KMnF4 [P21/c], (010) surface, 11.5 Å film / r²SCAN / highest spin moment of any atom 3.418 Bohr magnetons
Mo3 Re1 S7 Te1 [Pm, monoclinic] / HSE06+D3(BJ) / highest spin moment of any atom 0.544 Bohr magnetons
BGe11N16 [P1] / PBEsol (remark: doubtful) / highest spin moment of any atom 0.111 Bohr magnetons
Fr3FeF6 [Fm-3m], (110) surface, 13.5 Å film / r2SCAN+rVV10 / highest spin moment of any atom 4.167 Bohr magnetons
zirconium(IV) nitride [R-3m, rhombohedral], neutral zirconium vacancy (V$_{\mathrm{Zr}}$) (6-fold site), cell size N$_{atoms}$ = 28 / PBEsol / highest spin moment of any atom 0.000 Bohr magnetons
Au1 Co2 Zr3 [P4/mmm, tetragonal] / PBEsol (remark: doubtful: the k-mesh, or the interpolation on it, may be too coarse) / highest spin moment of any atom 0.000 Bohr magnetons
BaN3Cl [P21/m], neutral N vacancy (2-fold site), 30-atom cell / PBEsol (remark: doubtful: the result may have an error that comes from the set-up or the analysis) / highest spin moment of any atom 0.150 Bohr magnetons
Cs1 F5 K1 Mo1 O1 [Imm2, orthorhombic] / PBEsol / highest spin moment of any atom 0.414 Bohr magnetons
Fe1 La2 Na1 O6 [R-3, rhombohedral] / vdW-DF-cx / highest spin moment of any atom 2.294 Bohr magnetons
cubic cesium silver iron chloride / HSEsol (remark: not the ground state) / highest spin moment of any atom 4.089 Bohr magnetons; vs measured: ordered moment = 3.5 μB (for Fe, 1.5 K, neutron powder diffraction)
Br1 Mn1 Sb1 Se2(001) slab [Pnma, orthorhombic], film thickness 12.7 Å / HSE06 (remark: not the ground state) / highest spin moment of any atom 4.632 Bohr magnetons
Al1 Cr1 [Fd-3m, cubic] / PBEsol+SOC / highest spin moment of any atom 1.881 Bohr magnetons / maximum absolute site-resolved orbital moment m$_{orb}$ 0.008 Bohr magnetons